Calculated properties

| compound | space group | case | theory | remark | result | measured |
|---|---|---|---|---|---|---|
| In3SbSeS | Cmcm | - | PET-OMAD-S (machine-learned potential) | - | Hill-averaged shear modulus GH 22.50 GPa; isotropic Young's modulus in the Voigt–Reuss–Hill (VRH) scheme 59.35 GPa; highest zone-center phonon frequency of the computed cell 223.2 cm-1; Voigt-Reuss-Hill Poisson ratio ν_VRH 0.319; speed of sound (longitudinal, polycrystalline) 3.615 km/s; polycrystalline transverse sound velocity 1.863 km/s | - |
| KHg2AlS4 | I222 | at p = 1 GPa | DFT-PBEsol | - | average volume per atom 24 Å³/atom | - |
| Ge4Si | C2/m | - | GFN1-xTB (tight binding) | - | average volume per atom 24 Å³/atom | - |
| Ti2GeN | R-3m | - | DFT-PBEsol | - | Debye temperature from elastic wave velocities 433.0 K | - |
| BaPbHf2O6 | Imm2 | - | DFT-r2SCAN | - | me* 0.43 m₀ | - |
| In4N2PSb | P3m1 | - | DFT-PBEsol | - | lowest optical-branch frequency at the BZ center (negative for an imaginary mode) 23.02 cm-1 | - |
| CdHg2SeTe2 | I-4m2 | - | DFT-r2SCAN | without LO-TO splitting | highest phonon wavenumber at q = 0 (without LO–TO splitting) 155 cm-1 | - |
| pilsenite (Bi4Te3) | - | - | DFT-HSE06 | - | average volume per atom 35 Å³/atom | volume 34.22 Å³/atom (diffraction) |
| Cd2Ag3 | Immm | -4.5% uniaxial strain along [001] | DFT-r2SCAN | - | maximum distance from Cd to its first-shell neighbors 2.995 Å; mean transverse strain ε_trans 1.718 % | - |
| Ga3AlPBi3 | Pmm2 | - | PET-MAD-S 1.6 (machine-learned potential) | - | Debye temperature from elastic wave velocities 229.8 K | - |
| BaCaB2O5 | C2 | - | SCAN+rVV10 | - | average volume per atom 13 Å³/atom | - |
| pyrite-type RuS2 | Pa-3 | at 9 GPa | DFT-HSE06 | - | calculated band gap Eg 1.7 eV | RuS2 (Pa-3) at ambient pressure: band gap 1.3 eV (indirect) |
| CrNi2Pd | P4/mmm | - | DFT-PBEsol | - | net magnetic moment μ 0.6 μB/atom | - |
| Zr4RuPd | P4/mmm | - | DFT-PBEsol | - | ΔEf -0.4 eV per atom | - |
| IrPt3Si8 | Pm-3m | - | DFT-PBEsol | - | ΔEf -0.6 eV per atom | - |
| YHfB4 | P6/mmm | superlattice with 2/2 periodicity | DFT-r2SCAN | - | phonon contribution to the basal-plane electrical resistivity at room temperature 11.54 micro-ohm cm; phonon-limited electrical resistivity ρc at room temperature 24.12 micro-ohm cm; EPC constant λ 0.329; mean free path of electrons at room temperature 14.25 nm | - |
| BaScMg2In2 | P-3m1 | - | DFT-HSE06 | - | calculated band gap Eg 0.0 eV | - |
| FrKAg2Te2 | P-3m1 | - | DFT-r2SCAN | - | hole effective mass (harmonic mean over directions) 0.180 m₀ | - |
| K2SnHfSe4 | P2/m | - | PET-MAD-S 1.6 (machine-learned potential) | - | Hill-averaged shear modulus GH 25.42 GPa; isotropic Young's modulus in the Voigt–Reuss–Hill (VRH) scheme 62.56 GPa; Voigt-Reuss-Hill Poisson ratio ν_VRH 0.231; speed of sound (longitudinal, polycrystalline) 3.768 km/s; polycrystalline transverse sound velocity 2.230 km/s; Debye temperature from elastic wave velocities 242.0 K | - |
| Li2H6PtO6 | P-3 | - | optB86b-vdW | doubtful: it includes the strain energy of another functional's geometry | ΔEf -1.2 eV per atom | - |
| BaSnN2 | P4/nmm | on the lattice of BaTiN2 | DFT-HSE06 | without LO-TO splitting | highest phonon wavenumber at q = 0 (without LO–TO splitting) 728 cm-1 | - |
| Zr2AuGa | P4/mmm | - | DFT-r2SCAN | - | ΔEf -0.6 eV per atom | - |
| InGaAlBAs4 | I-4 | with the lattice vectors of InGaAlBP4 | PBE0 | - | calculated direct gap Eg,dir 2.089 eV | - |
| CdAg2TiS4 | I-4 | - | DFT-HSE06 | - | calculated band gap Eg 2.1 eV | - |
| Sr2Au2SSeF2 | P4mm | - | DFT-HSE06 | - | calculated direct gap Eg,dir 1.334 eV | - |
| MgZnSn2P3Sb | P1 | - | DFT-PBEsol | - | calculated band gap Eg 0.5 eV | - |
| MgZrN2 | I41/amd | -2% biaxial strain in the (001) plane | DFT-r2SCAN | - | cell parameter a 4.368 Å; c 9.382 Å; calculated density 5.327 g/cm^3; mean nearest-neighbour distance 2.187 Å; minimum first-shell distance around N 2.187 Å; maximum distance from N to its first-shell neighbors 2.458 Å | - |
| ZrSnPtS4Se2 | Cm | - | r2SCAN+rVV10 | - | calculated band gap Eg 0.7 eV | - |
| La2AlGa | Amm2 | on the lattice of La2AlSi | MS0 | - | electronic DOS in a window of about ±0.2 eV centered on the Fermi energy 0.829 states/eV per atom; mean carrier speed at the Fermi energy 2.568 10⁵ m/s | - |
| BaSrIr4Ge4 | Cmmm | with the lattice vectors of SrCaIr4Ge4 | r2SCAN+SOC | - | electronic DOS in a window of about ±0.2 eV centered on the Fermi energy 0.260 states/eV per atom | - |
| cinnabar HgTe | - | ε_biax = +1% in the (11-20) plane | PET-OMAD-S (machine-learned potential) | without LO-TO splitting | highest phonon wavenumber at q = 0 (without LO–TO splitting) 167 cm-1 | HgTe (zinc blende, F-43m): highest zone-centre phonon 116 cm⁻¹ (film, 1.5 K, resonant Raman scattering) |
| TiCoGe | P-62m | - | rVV10 | - | net magnetic moment μ 0.1 μB/atom | - |